Calculated properties

With HSE06 hybrid DFT, we obtain for GdBi<sub>2</sub>O<sub>4</sub>Cl (space group P4/mmm) (under biaxial strain of -3% in the (001) plane) (remark: without LO-TO splitting) a top optical phonon of 580 cm⁻¹.
Calculations on Cu<sub>2</sub>ZnSnSe<sub>3</sub>Te (space group Cm) with SevenNet-l3i5 (machine-learned potential) yield a shear modulus (Hill average) of 17.99 GPa, a Young's modulus (Hill average) of 48.74 GPa, a Poisson's ratio (Hill average) of 0.355, a longitudinal speed of sound in a polycrystal of 3.787 km/s, a transverse speed of sound in a polycrystal of 1.796 km/s and an elastic Debye temperature of 205.3 K.
Calculations on C<sub>3</sub>H<sub>5</sub>NSe<sub>2</sub> (space group P-1) with HSE06+D3(BJ) (remark: without LO-TO splitting) yield a top optical phonon of 3279 cm⁻¹.
Calculations on trilithium niobate (space group P2/c) with r2SCAN meta-GGA yield an energy of formation of -2.69 eV per atom.
Calculations on Zr<sub>3</sub>PdSi<sub>3</sub> (space group C2/m) (under biaxial strain of +1.5% in the (001) plane) with N12 yield a calculated band gap of 0.00 eV.
With r2SCAN meta-GGA, we obtain for SnPb<sub>2</sub>TeO<sub>4</sub>Br<sub>2</sub> (space group Amm2) (under biaxial strain of -1.2% in the (100) plane) a calculated smallest direct gap of 2.002 eV.
With revTPSS, we obtain for RbKCdO<sub>2</sub> (space group I4mm) (under biaxial strain of -1.5% in the (001) plane) a hole mass (harmonic mean over directions) of 2.067 m_e, an energy relative to the unstrained cell of 1.559 meV/atom and a mean in-plane stress, positive in tension of -0.601 GPa.
With GGA-PBEsol, we obtain for MnFeCo<sub>3</sub>Ni<sub>3</sub> (space group Cccm) (under biaxial strain of -2% in the (001) plane) a density of states within about 0.4 eV of the Fermi level of 1.243 states/eV per atom, a spin polarisation near the Fermi level of -2.32 %, a largest spin moment on one atom of 2.598 μB, an energy relative to the unstrained cell of 7.142 meV/atom and a mean in-plane stress, positive in tension of -5.952 GPa.
With HSE06 hybrid DFT, we obtain for UCo<sub>4</sub>Pb (space group F-43m) an energy of formation of 0.51 eV per atom.
Calculations on carbon disulphide (space group P4<sub>2</sub>/mnm) with rVV10 yield a mean electron mass of 1.02 electron masses.
Calculations on ordered Zn<sub>0.2</sub>Hg<sub>0.8</sub>Se<sub>0.4</sub>Te<sub>0.6</sub> (space group I-4m2) with HSE06 hybrid DFT yield a calculated band gap of 0.23 eV.
Calculations on Mg<sub>2</sub>ZnSn<sub>3</sub>O<sub>6</sub> (space group Cm) with HSE06 hybrid DFT yield an energy of formation of -1.72 eV per atom.
With r2SCAN meta-GGA, we obtain for ScBiFe2O6 (space group R3) (spins ferromagnetic) a volume of 11.8 Å³ per atom.
With PET-OMat-S (machine-learned potential), we obtain for Ba<sub>6</sub>NiAu (space group P-31c) (constrained to the Ba<sub>6</sub>NiCu lattice) a bulk modulus of 13 GPa.
Calculations on K<sub>2</sub>CaCl<sub>4</sub> (space group I4/mmm) with MS-B86bl yield an energy of formation of -2.14 eV per atom.
Calculations on CuNiO<sub>2</sub> (space group I4<sub>1</sub>22) (under biaxial strain of +2% in the (100) plane) with HSE06 hybrid DFT yield a density of states within about 0.2 eV of the Fermi level of 0.335 states/eV per atom, an energy relative to the unstrained cell of 4.846 meV/atom and a mean in-plane stress, positive in tension of 4.073 GPa.
With DFT-LDA, we obtain for ordered Hg<sub>0.5</sub>Cd<sub>0.5</sub>S<sub>0.5</sub>Te<sub>0.5</sub> (space group R3m) (under biaxial strain of +2% in the (0001) plane) a calculated band gap of 0.00 eV.
Calculations on Bi<sub>2</sub>SO<sub>5</sub> (space group P1) with r2SCAN meta-GGA yield a hole mass (harmonic mean over directions) of 0.973 m_e.
With GGA-PBEsol, we obtain for ordered Cd<sub>0.25</sub>Hg<sub>0.5</sub>Zn<sub>0.25</sub>S (space group C2) an energy relative to the I-42m order of -0.811 meV/atom.
With HSE06+D3, we obtain for C<sub>4</sub>H<sub>15</sub>B<sub>11</sub>Br<sub>6</sub>Sn (space group P-1) a mean electron mass of 0.93 electron masses.
With rev-vdW-DF2, we obtain for SbOI3 (space group C2/m) a density of states within about 0.2 eV of the Fermi level of 0.525 states/eV per atom.
With GGA-PBEsol, we obtain for magnesium ditantalate (space group P4<sub>2</sub>/mnm) (uniaxial strain ε = -3% along [110]) a volume of 11.1 Å³ per atom. Experimentally, unstrained MgTa2O6 (P42/mnm) has a volume of 11.38 Å³/atom (diffraction).
With r2SCAN meta-GGA, we obtain for Sc<sub>3</sub>GaAl<sub>2</sub>N<sub>6</sub> (space group Cm) (uniaxial strain ε = -1.6% along [001]) a longest distance from Sc to its first shell of neighbours of 2.455 Å and a mean transverse strain of 0.387 %.
With HSE06@PBE, we obtain for PbMgS<sub>2</sub> (space group P3m1) (constrained to the PbCdS<sub>2</sub> lattice) a calculated smallest direct gap of 2.587 eV.